Calculated properties

rhombohedral BaCa3Cu2Rh6 (space group R3m, rhombohedral) | HSE06 | V/N 18 A^3/atom
orthorhombic Fe2NiPd3Pt2 (space group Amm2, orthorhombic), -1.5% uniaxial deformation along [010] | PBEsol | V/N 13 A^3/atom
trigonal BC2Hf6 (space group P-31m, trigonal), ordered, space group P-31m, 67% unlike pairs | PBEsol | V/N 16 A^3/atom
rhombohedral Bi2S4Sr (space group R3m, rhombohedral), ordered, space group R3m, 20% unlike pairs | r2SCAN+D3(BJ) | V/N 26 A^3/atom
trigonal MoN4Ru2V (space group P3m1, trigonal) | r²SCAN | V/N 10 A^3/atom
monoclinic Al2As3Na2 (space group P2_1/c, monoclinic), (010) in-plane biaxial strain of -1.2% | PBEsol | V/N 22 A^3/atom [experimental value: unstrained Al2As3Na2 (P21/c): volume = 22.70 Å³/atom (diffraction)]
rock-salt GeTe, under 4 GPa | HSEsol (remark: doubtful: the result may have an error that comes from the set-up or the analysis) | V/N 25 A^3/atom [experimental value: GeTe (Fm-3m) at ambient pressure: volume = 27.16 Å³/atom (diffraction)]
orthorhombic Ru7Ti2 (space group Fmmm, orthorhombic), +0.5% uniaxial deformation along [001] | HSE06 | V/N 14 A^3/atom
monoclinic F4KO2OsRb (space group Cm, monoclinic), under 16 GPa | r²SCAN | V/N 12 A^3/atom
orthorhombic AlCoCu2Pt2 (space group Fmm2, orthorhombic), under 12 GPa | PET-OMat-S (machine-learned potential) | V/N 13 A^3/atom
tetragonal Hg4S2SnTe3 (space group I4mm, tetragonal) | PBEsol | V/N 26 A^3/atom
trigonal S6Se4Sn3Ti2 (space group P3m1, trigonal) | r2SCAN+D3(BJ) | V/N 23 A^3/atom